[DFT (PBEsol)] tetragonal lead titanium oxide (#99), -3.6% biaxial strain in (001), no Poisson relaxation: energy relative to the unstrained cell = 42.50 meV/atom, mean in-plane stress, positive in tension = -16.02 GPa
[PET-OMat-S (machine-learned potential)] Ta3Nb4Ru7 (P4mm): bulk modulus = 220 GPa
[DFT (PBEsol)] copper(I) gallium oxide (#160): lowest optical phonon at the zone centre (negative if imaginary) = 67.27 cm⁻¹
[WC] Al4N3P (#8): calculated smallest direct gap = 0.355 eV
[HSE06@PBE] Ga2SeTe (#164), ordered P-3m1 structure with 10% unlike-atom pairs: calculated band gap = 0.98 eV; vs experiment: GaTe0.5Se0.5 (alloy, monoclinic, C2/m): band gap 1.8 eV (nanostructure, photoluminescence)
[HSE06@PBE] B2NP (#160), +3% biaxial strain in (0001), no Poisson relaxation: calculated band gap = 1.54 eV
[DFT (PBEsol)] LaAgOS (P3m1), +2.4% uniaxial strain along [1-100]: calculated band gap = 0.00 eV
[SevenNet-l3i5 (machine-learned potential)] In5PAs3Sb (R3m): formation energy = -0.19 eV/atom
[DFT-LDA] MgZnO2 (P3m1): formation energy = -2.19 eV/atom
[rigid-ion Morse (force field)] BaCaSn2O6 (P4/mmm) (remark: without LO-TO splitting): highest zone-center phonon frequency = 790 cm-1
[DFT (PBE)] CGePbSi (#156), ε_biax = -2.4% in the (0001) plane (remark: doubtful: it includes the strain energy of another functional's geometry): energy relative to the unstrained cell = 40.79 meV/atom
[DFT-LDA] CdSeSnTe (#156), with the lattice vectors of CdZnSeTe: density of states within about 0.2 eV of the Fermi level = 0.194 states/eV per atom, mean Fermi velocity = 5.796 10⁵ m/s